Simulation summary

[DFT (PBEsol)] orthorhombic InCl in Cmcm, (001)-plane biaxial strain: +0.75%: strain energy = 0.185 meV atom⁻¹, half-trace of the in-plane stress tensor (compression negative) = 0.141 GPa
[r2SCAN meta-GGA] orthorhombic Ti3Ru in Immm: electron-phonon mass enhancement parameter λ = 0.748, electron mean free path at 300 K = 3.122 nm
[r2SCAN meta-GGA] orthorhombic CuInS2 in Pmn21 (remark: without LO-TO splitting): highest-frequency Γ mode without LO–TO splitting = 351 cm⁻¹; vs lab value: CuInS2 (I-42d): highest zone-centre phonon = 328 cm⁻¹ (infrared spectroscopy)
[HSE06 hybrid DFT] monoclinic Pb5SnTe6 in C2/m, (100)-plane biaxial strain: +2.25%: lowest zone-centre optic mode frequency (negative when imaginary) = -41.95 cm⁻¹